| Compound | Symmetry | Case | Theory | Result | lab value |
|---|---|---|---|---|---|
| Y3MoN5 | I4/mcm | - | r2SCAN | calculated band gap 0.55 eV | - |
| Fe3GeH(221) | Pm-3m | - | r2SCAN | surface energy 1.47 J/m² | - |
| Ga2MoO6 | Pbcn | - | r2SCAN | formation energy -2.03 eV per atom | - |
| CuZnV2O6 | P-1 | - | r²SCAN+U | formation energy -1.98 eV per atom | - |
| TiV3N4 | Cmmm | spin-unpolarized | r2SCAN | volume 8.8 Å³ per atom | - |
| BaCu | P63/mmc | - | r2SCAN | net magnetic moment 0.00 μB per atom | - |
| CaIn2TiO6 | Pc | - | r2SCAN | formation energy -2.60 eV per atom | - |
| Na2Co2WO6 | R3m | - | r²SCAN+U | largest atomic moment 2.45 μB; magnetisation 0.00 T; lead of parallel spins over the best other order -65.5 meV per magnetic atom | - |
| Ti4Ru3Cu3 | Pnma | - | r2SCAN | density 8.30 g/cm³; energy above competing phases 12 meV/atom; cohesive energy 5.46 eV/atom; states at Fermi level 0.32 per eV per atom | - |
| W2MnB4 | Immm | (112) surface | PBEsol | surface energy 2.20 J/m² | - |
| Ag2SeO3 (silver selenite) | P21/c | - | HSE06 | calculated least direct gap 3.48 eV; density 6.13 g/cm³; energy above competing phases -40 meV/atom | density = 5.93 g/cm³ (298 K) |
| CuSnOF7 | P-1 | - | r²SCAN+rVV10 | formation energy -2.00 eV per atom | - |
| SrZn2O3 | Immm | - | r2SCAN | net magnetic moment 0.00 μB per atom | - |
| ZrVGe2 | P-3m1 | - | r2SCAN | net magnetic moment 0.00 μB per atom | - |
| MgTi2Au | I4/mmm | - | r2SCAN | largest atomic moment 0.94 μB; magnetisation 0.00 T; size of the spin polarisation at Fermi level 0.00 %; lead of parallel spins over the best other order -5 meV per magnetic atom | - |
| Y4Mn3Ga4Al | R3m | - | r2SCAN | net magnetic moment 0.00 μB per atom | - |
| CdMoTe2 | Cm | - | r²SCAN+rVV10 | formation energy -0.32 eV per atom | - |
| La2Re2O7 | Cmc21 | - | HSE06 | largest atomic moment 1.31 μB; magnetisation 0.00 T; lead of parallel spins over the best other order -337 meV per magnetic atom | - |
| alarsite (aluminum arsenate) | - | - | r2SCAN | volume 13.8 Å³ per atom | volume = 13.61 Å³/atom (173 K, diffraction) |
| PtHg | P6/mmm | - | a Pourbaix diagram (r²SCAN, with tabulated energies of ions and oxides) | share of its atoms other than O and H that dissolve or leave as gas at pH 1 and 0.8 V 0.00 %; volume of the solids with oxygen that it turns into at pH 1 and 0.8 V, over its own 0.0; driving force to decompose in water at pH 1 and 0.8 V 0.00 eV per atom | - |
| WSe3 | P2 | - | r²SCAN+rVV10 | density 7.26 g/cm³; energy above competing phases 23 meV/atom; cohesive energy 4.56 eV/atom | - |
| TiVS2 | P-3m1 | - | r2SCAN | twist of the spin spiral 695 ° per nm; period of the spin spiral 5 Å; angle from collinear of the spiral's nearest spins that turn 60 ° | - |
| CoAl2 | P21/c | - | r2SCAN | bulk modulus 152 GPa | - |
| CaGe8 | P63mc | - | r2SCAN | net magnetic moment 0.00 μB per atom | - |